Simulation summary

[GGA-PBEsol] Hf2TiVN4 (Cmmm, #65), (001) biaxial strain, ε = +2%: average volume per atom = 10.6 Å³ per atom
[GGA-PBEsol] ZrSi3O8 (R3m, #160), constrained to the TiSi3O8 lattice: nearest-neighbor distance averaged over all atoms = 1.609 Å, mean distance between the zirconium site and the 4 closest atoms = 1.877 Å
[PET-OMat-S (machine-learned potential)] NaNiVO4 (Cmcm, #63): average volume per atom = 12.1 Å³ per atom
[PW91] Pt2PdNiSi4 (Pm, #6), (001) biaxial strain, ε = -1.5%: N(E) within ~0.2 eV of EF = 0.277 states/eV per atom
[rVV10] AlB2N3 (R32, #155) (remark: doubtful): hole effective mass (harmonic mean over directions) = 1.150 m_e
[GGA-PBEsol] BiCu3S3 (R-3, #148), (0001) biaxial strain, ε = +0.8%: strain energy = 0.847 meV atom⁻¹, average of the two in-plane principal stresses (tension taken as positive) = 1.008 GPa
[LDA] PbSiC2 (Pmm2), at 1 GPa: N(E) within ~0.2 eV of EF = 0.291 states/eV per atom, mean Fermi speed = 8.013 10⁵ m/s
[HSE03] SrPbTi2O6 (P4mm, #99), at p = 7.5 GPa: calculated bandgap energy = 2.49 eV [lab value: Pb0.5Sr0.5TiO3 (alloy): optical gap 3.55 eV (film)]
[PBE+D3(BJ)] Mg2CdSn5O8 (Pm, #6): enthalpy of formation = -1.54 eV atom⁻¹
[GGA-PBE] SrCaRu2O6 (I-42m, #121): unit-cell parameter a = 5.489 Å, c-axis lattice parameter = 7.995 Å, calculated density = 5.871 g/cm³, nearest-neighbor distance averaged over all atoms = 2.095 Å, minimum distance from Sr to its nearest neighbors = 2.560 Å, d_max from Sr to its first coordination shell = 2.745 Å
[GGA-PBEsol] Al7P3Sb4 (R3m, #160): average volume per atom = 25.3 Å³ per atom
[GGA-PBEsol] Al2Ga2P3As (Pm, #6), uniaxial strain ∥ [100]: +1.6%: average volume per atom = 21.1 Å³ per atom
[PET-OMat-S (machine-learned potential)] TaSi4C5 (P3m1): Hill shear modulus = 119.7 GPa, Young's modulus (Voigt–Reuss–Hill average) = 299.6 GPa, elastic stiffness constant C11 = 416.6 GPa, elastic stiffness constant C12 = 93.32 GPa, elastic stiffness constant C13 = 82.62 GPa, elastic stiffness constant C33 = 462.1 GPa
[WC] wurtzite HgTe (remark: doubtful): elastic stiffness constant C44 = 10.89 GPa, polycrystalline Poisson's ratio ν (Hill average) = 0.361, polycrystalline longitudinal sound velocity = 2.726 km/s, transverse elastic wave velocity in the polycrystal = 1.269 km/s, Debye temperature from elastic constants = 130.5 K [lab value: HgTe (F-43m): Poisson's ratio 0.35 (290 K, Hill average from single-crystal stiffnesses), longitudinal speed of sound 2.76 km/s (298 K); HgTe (zincblende, F-43m): Debye temperature 148 K (calorimetric, low-temperature limit)]
[r²SCAN] zinc-blende HgSe (F-43m, #216): average volume per atom = 29.7 Å³ per atom [lab value: volume 28.15 Å³/atom (diffraction)]
[GGA-PBE] FeNi2O3 (P-3m1, #164) (remark: not the ground state): magnetic moment per atom = 1.29 Bohr magnetons per atom
[r²SCAN] Cs2RbVF7 (P4/mbm, #127): maximum atom-resolved spin moment = 0.960 μ_B
[GGA-PBEsol] HfGe2Si3N8 (Pm), +0.8% biaxial strain in the (100) plane: strain energy = 1.383 meV atom⁻¹, average of the two in-plane principal stresses (tension taken as positive) = 2.257 GPa
[PBE0@PBE] In2Ga2SSe3 (P3m1, #156): calculated minimum direct band gap = 1.702 eV
[PET-MAD-S 1.6 (machine-learned potential)] TaWCrC (P-3m1, #164), uniaxial strain ∥ [0001]: -2.4%: average volume per atom = 13.0 Å³ per atom
[GGA-PBEsol] FeCoPdNi (Pmmm, #47), uniaxial strain ∥ [010]: -1.5%: unit-cell parameter a = 3.598 Å, b lattice parameter = 3.533 Å, c-axis lattice parameter = 3.704 Å, calculated density = 9.870 g/cm³, nearest-neighbor distance averaged over all atoms = 2.521 Å, minimum distance from Pd to its nearest neighbors = 2.521 Å
[HSE06@PBE] HfC (P63mc): calculated minimum direct band gap = 1.635 eV
[GGA-PBE] NbP (I41md), +1.6% biaxial strain in the (001) plane: strain energy = 8.724 meV atom⁻¹, average of the two in-plane principal stresses (tension taken as positive) = 5.701 GPa
[GGA-PBE] KRbY2Cd2As4 (Cm, #8), (001) biaxial strain, ε∥ = +3%, ε⊥ = 0: hole effective mass (harmonic mean over directions) = 0.363 m_e
[r²SCAN] MgInAlO4 (R3m, #160), uniaxial strain ∥ [1-100]: +1%: calculated bandgap energy = 3.29 eV
[GGA-PBE] Na (Im-3m, #229): N(E) within ~0.2 eV of EF = 0.461 states/eV per atom, mean Fermi speed = 10.74 10⁵ m/s, unscreened plasma energy averaged over polarisation directions = 5.977 eV, directionally averaged resistivity–mean free path product = 14.25 10⁻¹⁶ Ω m² [lab value: plasma energy 5.71 eV (bcc, optical)]
[LDA] AlBNAs (R3m), -2.25% biaxial strain in the (10-10) plane: average volume per atom = 11.7 Å³ per atom
[r²SCAN] HfTaSi2 (Cmmm, #65) (remark: doubtful): N(E) within ~0.2 eV of EF = 0.470 states/eV per atom
[r²SCAN] Hf3TiAl2C2 (P3m1, #156): average volume per atom = 15.9 Å³ per atom
[RPBE] SrZn2Sb2 (P-3m1): N(E) within ~0.2 eV of EF = 0.037 states/eV per atom
[LDA] VTa3P4 (Pmm2, #25), constrained to the VMo3P4 lattice: N(E) within ~0.2 eV of EF = 0.203 states/eV per atom
[GGA-PBEsol] CeNiAs (P63/mmc, #194): enthalpy of formation = -1.01 eV atom⁻¹